First-principles data

r2SCAN+SOC predicts that TiTa₂Si₂C₅ (#156) has an E_f of -0.17 eV/atom.
GGA-PBEsol gives Al₅AgNbTi (#123) an E_f of -0.22 eV/atom.
LDA predicts that NiHfP (#187) has an E_f of -1.24 eV/atom.
MS-B86bl predicts that GaRhCaSr (#160) (remark: doubtful: it includes the strain energy of another functional's geometry) has an E_f of -0.47 eV/atom.
HSE predicts that ZrTlS₂Cl (#11) has an E_f of -1.48 eV/atom.
HSE gives ZnPdRhIn (#216) an E_f of -0.66 eV/atom.
HSE predicts that Ta2Mo2Se5Te3 (P3m1) (remark: doubtful: it includes the strain energy of another functional's geometry) has an E_f of -0.63 eV/atom.
r²SCAN predicts that Na8Se3S (Pm-3m) has an E_f of -1.27 eV/atom.
PET-OMAD-S (machine-learned potential) gives Al₄Ti₂Lu (#139) an E_f of -0.39 eV/atom.
RPA@r2SCAN gives GaInLa₂O₆ (#148) an E_f of -2.84 eV/atom.
GGA-PBEsol gives CuIrCa₂C (#123) an E_f of -0.12 eV/atom.
r²SCAN gives CaMg3Ta2N6 (P1) an E_f of -1.31 eV/atom.
r²SCAN gives AgInTe2 (I-42d) an E_f of -0.37 eV/atom. In experiments on it, the formation enthalpy is -115 kJ/mol, or -0.298 eV per atom (at 298 K, by electromotive force measurements).
LDA gives GeO₂ (germanium dioxide) (#12) an E_f of -2.01 eV/atom. In experiments on GeO2 (phase not stated), the formation enthalpy is -554.8 kJ/mol (298 K).
HSE gives Au2InSn2Sb (P-4m2) an E_f of -0.07 eV/atom.
r²SCAN gives AgHBrI (#6) an E_f of -0.29 eV/atom.
PET-OMat-S (machine-learned potential) gives Pt₂NbMg (#123) an E_f of -0.73 eV/atom.
MACE-MPA-0 (machine-learned potential) gives CdSnS₂ (#166) an E_f of -0.45 eV/atom.
r²SCAN predicts that Al₃GaIn₄As₈ (#119) has an E_f of -0.47 eV/atom.
LDA gives SnNbTiC (#187) an E_f of -0.67 eV/atom.
PET-OMAD-S (machine-learned potential) gives Hg₄Mg₂STe₅ (#156) an E_f of -0.37 eV/atom.
HSE predicts that La₂Ge₂S (#166) has an E_f of -1.39 eV/atom.
r2SCAN+rVV10 gives Cr₃VZr₄Ge₄ (#12) (remark: doubtful) an E_f of -0.58 eV/atom.
OFR2 gives Ni₂W (#71) (remark: doubtful: it includes the strain energy of another functional's geometry) an E_f of -0.08 eV/atom.